Calculated properties

crystal, symmetry, system, functional, "theoretical direct gap Eg,dir [eV]", experimental value
trigonal ordered In0.5Ga0.5N, P3m1, -, HSE06@PBE, 1.139, "In0.5Ga0.5N (alloy, wurtzite, P63mc): band gap = 1.75 eV (film, 295 K, optical absorption)"
ordered Sb2Se1.5S1.5, -, free-standing 2D crystal, r2SCAN+rVV10, 1.457, -